Calculated properties

LDA gives hexagonal boron nitride (space group P$\bar{6}$m2) a calculated minimum direct band gap of 4.322 eV. Experimentally, BN (hexagonal (layered), P63/mmc) has a smallest direct gap of 6.42 eV (film, 300 K, photocurrent excitation spectroscopy).
PBEsol gives tetragonal Pb$_2$HfTiO$_6$ (space group P4mm) ((110) in-plane biaxial strain of -0.8%) a calculated minimum direct band gap of 2.719 eV.
mBJ gives YSc2InN4 (space group P4mm) a calculated minimum direct band gap of 1.399 eV.
r2SCAN gives orthorhombic zirconium(IV) silicate (space group Pmma) (at the lattice parameters of TiSiO$_4$) a calculated minimum direct band gap of 4.998 eV.
PBEsol0 gives tetragonal Sr$_6$CN$_2$Te (space group P4/mmm) a calculated minimum direct band gap of 1.297 eV.
HSE06@PBE gives trigonal ordered InSe$_{0.75}$S$_{0.25}$ (space group P3m1) (uniaxial strain ∥ [1$\bar{1}$00]: +1%) a calculated minimum direct band gap of 0.946 eV.
PBEsol gives GaAlSb2 (space group P3m1) (-1% biaxial strain in the (10-10) plane) a calculated minimum direct band gap of 0.371 eV.
HSE06@PBE predicts that monoclinic ordered Mg$_{0.5}$Zn$_{0.5}$O (space group Cm) ((001) in-plane biaxial strain of -0.75%) has a calculated minimum direct band gap of 3.736 eV. In the lab, Mg0.5Zn0.5O (alloy, P63mc) shows a band gap of 4.5 eV (film).